Simulation summary

Experimentally, Co2Si (Pnma) has a volume of 10.89 Å³/atom (diffraction). PET-OMat-S (machine-learned potential) predicts that Co2Si (P6_3/mmc) has a mean atomic volume of 10.7 Å3/atom. LDA predicts that B2PAs (P3m1) (-2.4% biaxial strain in the (0001) plane) has a calculated energy gap of 0.60 eV. r2SCAN gives Sr2Fe2BiAsN (Cm) a calculated energy gap of 0.00 eV. HSEsol predicts that IrCo4Al5 (P4/mmm) has a density of states within about 0.2 eV of the Fermi energy of 0.216 states/eV per atom. PBEsol gives Be4FeSn (F-43m) a polycrystalline shear modulus in the Voigt-Reuss-Hill approximation of 99.77 GPa, a VRH-averaged elastic modulus E of 246.3 GPa, an elastic modulus C11 of 311.3 GPa, an elastic modulus C12 of 76.08 GPa and an elastic modulus C44 of 89.38 GPa. r2SCAN predicts that Ba2Li2HfS5 (C2/m) has a polycrystalline shear modulus in the Voigt-Reuss-Hill approximation of 27.63 GPa, a VRH-averaged elastic modulus E of 69.02 GPa, a Poisson's ratio (Voigt–Reuss–Hill average) of 0.249, a speed of sound (longitudinal, polycrystalline) of 4.306 km s⁻¹ and a speed of sound (shear waves, polycrystal) of 2.489 km s⁻¹. PBEsol predicts that Pd2Cu2Sn (C2/m) (remark: without LO-TO splitting) has an ω_max(Γ) of 206 cm-1. PBEsol predicts that MgNiGaO4 (Imma) (+1% biaxial strain in the (100) plane) has a density of states within about 0.4 eV of the Fermi energy of 0.250 states/eV per atom, a spin polarisation in the vicinity of the Fermi level of 61.02 %, a maximum spin magnetic moment on a single atom of 0.728 μ_B, an energy relative to the unstrained structure of 1.947 meV atom⁻¹ and a mean in-plane stress (negative in compression) of 3.404 GPa. HSE12 gives Fe6IrSi (R-3m) a mean atomic volume of 12.8 Å3/atom. HSE06 predicts that Sc2Cu2Al2InSn (Cmmm) (+1.5% biaxial strain in the (100) plane) has a calculated energy gap of 0.00 eV. HSEsol predicts that RuNi2Al3 (P-3m1) (+1.5% biaxial strain in the (11-20) plane) has a calculated energy gap of 0.00 eV. LDA gives C6H4INO (P2_1) an effective mass of electrons of 2.59 m_e.